First-principles data

Within PET-OMat-S (machine-learned potential), Au2MgSiS3Se (space group Cm) (remark: without LO-TO splitting) is found to have a highest optical phonon frequency at Γ of 463 cm-1.

Sc₄As₃P (space group Pm-3m, cubic) was studied in TM, where its volume per atom equals 19.7 Å³ per atom.

TiWN (space group P4/nmm, tetragonal) was studied in PBEsol (remark: without LO-TO splitting), where its highest optical phonon frequency at Γ equals 656 cm-1.

Within r2SCAN, BaAl2GeO6 (space group R-3) is found to have a volume per atom of 13.1 Å³ per atom.

Within PET-MAD-S 1.6 (machine-learned potential), CsBrF₆ (space group R-3m, rhombohedral) is found to have a volume per atom of 18.5 Å³ per atom. In experiments on CsBrF6 (R-3), the volume is 17.48 Å³/atom (diffraction).

Pt₂CuAl₄ (space group I4/mmm, tetragonal) was studied in PET-OMat-S (machine-learned potential), where its polycrystalline shear modulus in the Voigt-Reuss-Hill approximation equals 37.76 GPa, its E_Hill equals 102.1 GPa, its elastic stiffness coefficient c11 equals 186.6 GPa, its elastic stiffness coefficient c12 equals 75.49 GPa, its elastic stiffness coefficient c13 equals 84.63 GPa and its elastic stiffness coefficient c33 equals 172.4 GPa.

Within r2SCAN, Au2CdSiS3Te (space group Cm) is found to have an E_f of -0.32 eV atom⁻¹.

Within LDA, 3R-MoSe₂ (-2% uniaxial strain along [0001]) is found to have a m_e* of 0.56 m0. In experiments on MoSe2 (1H monolayer, P63/mmc), the electron mass is 0.8 m_e (monolayer, temperature dependence of Shubnikov-de Haas oscillation amplitude).

Within PET-OMat-S (machine-learned potential), TaNb₃As₂N₂ (space group Cm, monoclinic) (at 3 GPa) is found to have a volume per atom of 14.1 Å³ per atom.

Within r2SCAN, TlNiScF₆ (space group P312, trigonal) is found to have an elastic stiffness coefficient c44 of 13.77 GPa, a largest local magnetic moment (spin contribution) of 1.756 μ_B, a Poisson's ratio (Voigt–Reuss–Hill average) of 0.348, a v_L (polycrystal) of 3.584 km s⁻¹, a transverse elastic wave velocity in the polycrystal of 1.732 km s⁻¹ and a Debye temperature Θ_D from the average sound velocity of 226.1 K.

Within AM05, Na₃Ag₃As₂ (space group R-3m, rhombohedral) is found to have a computed smallest direct gap of 0.583 eV.

Within MS-PBEl, TiAuAl (space group P6₃/mmc, hexagonal) (-1.5% biaxial strain in the (10-10) plane) is found to have a N(E) within ~0.2 eV of E_F of 0.835 states/eV per atom, an E_strain of 5.582 meV per atom and a mean in-plane stress σ_∥ (positive = tensile) of -3.773 GPa.

Within r2SCAN, Sn₅Si₃ (space group P-4m2, tetragonal) is found to have a Debye temperature Θ_D from the average sound velocity of 277.0 K.

Within LDA, C₅FeO₅ (space group C2/c, monoclinic) (at 1 GPa) is found to have a m_e* of 4.46 m0.

Ti₂CrMo (space group P4/mmm, tetragonal) (on the lattice of V2CrMo) was studied in r2SCAN, where its mean nearest-neighbor separation equals 2.584 Å and its average distance from the Ti site to its 8 nearest neighbors equals 2.584 Å.

Nb2RuMo (space group P4/mmm) was studied in RPA@r²SCAN, where its E_f equals -0.26 eV atom⁻¹.

Within r²SCAN+rVV10, Y₇Ni₂TeSe (space group Imm2, orthorhombic) (+1% uniaxial strain along [001]) is found to have a volume per atom of 25.4 Å³ per atom.

Within rev-vdW-DF2, 1T-TiSe₂ (space group P-3m1, trigonal) (+0.75% uniaxial strain along [11-20]) is found to have a volume per atom of 21.5 Å³ per atom. In experiments on unstrained TiSe2 (P-3m1), the volume is 21.80 Å³/atom (diffraction).

C₁₈H₁₂N₄ (space group P-1, triclinic) (at 0.5 GPa) was studied in PBEsol+D3, where its computed bandgap energy equals 1.43 eV.

AuAl (space group P2₁/m, monoclinic) (+0.5% uniaxial strain along [001]) was studied in HSE06, where its N(E) within ~0.2 eV of E_F equals 0.199 states/eV per atom.

Within HSE06, RuSn₂ (space group Fm-3m, cubic) is found to have a N(E) within ~0.2 eV of E_F of 0.645 states/eV per atom, an average band velocity magnitude at E_F of 6.958 10⁵ m/s, a polycrystalline shear modulus in the Voigt-Reuss-Hill approximation of 29.72 GPa, an E_Hill of 82.56 GPa, an elastic stiffness coefficient c11 of 166.9 GPa and an elastic stiffness coefficient c12 of 102.8 GPa.

Within HSE06, PbZn3SSe3 (space group Pmm2) (+0.5% uniaxial strain along [010]) is found to have a computed smallest direct gap of 2.263 eV.

Bi₇SbSe₁₂ (space group Pm, monoclinic) was studied in r²SCAN+rVV10, where its computed smallest direct gap equals 1.245 eV.

Within HSE06+D3, C₆H₄BrAsO₂ (space group P1, triclinic) (at 2 GPa) is found to have a computed smallest direct gap of 3.519 eV.

Within HSE06, ZnGa₂SnO₆ (space group R3, rhombohedral) is found to have a volume per atom of 10.5 Å³ per atom.

B11 TiAg (space group P4/nmm, tetragonal) (+1.6% uniaxial strain along [110], other dimensions held) was studied in PBEsol, where its N(E) within ~0.2 eV of E_F equals 0.457 states/eV per atom, its E_strain equals 1.999 meV per atom and its applied uniaxial stress (σ > 0 for tension) equals 2.415 GPa.

Within PBEsol, CsCl₃ (space group R-3m, rhombohedral) is found to have a hole effective mass (harmonic mean over directions) of 1.980 m0, an elastic stiffness coefficient c11 of 10.77 GPa, an elastic stiffness coefficient c12 of 9.40 GPa, an elastic stiffness coefficient c13 of 7.21 GPa and an elastic stiffness coefficient c33 of 10.24 GPa.

Hf₃CrSe₈ (space group P-3m1, trigonal) was studied in rev-vdW-DF2, where its N(E) within ~0.4 eV of E_F equals 0.340 states/eV per atom, its spin polarisation in the vicinity of the Fermi level equals 49.37 % and its largest local magnetic moment (spin contribution) equals 2.645 μ_B.

Within rVV10, ZrNbS4 (space group P2/m) is found to have a volume per atom of 21.3 Å³ per atom.

CsGaSe₃ (space group Cc, monoclinic) (+4.5% shear strain between [100] and [010]) was studied in PBEsol, where its m_e* equals 0.75 m0.

Within PBEsol, ErRu2GaC (space group Cmcm) is found to have a N(E) within ~0.2 eV of E_F of 1.966 states/eV per atom, a spin polarisation in the vicinity of the Fermi level of -61.13 % and a largest local magnetic moment (spin contribution) of 2.578 μ_B.

Within RPA@r²SCAN, Ni2AgCu2In (space group P-6m2) is found to have an E_f of 0.12 eV atom⁻¹.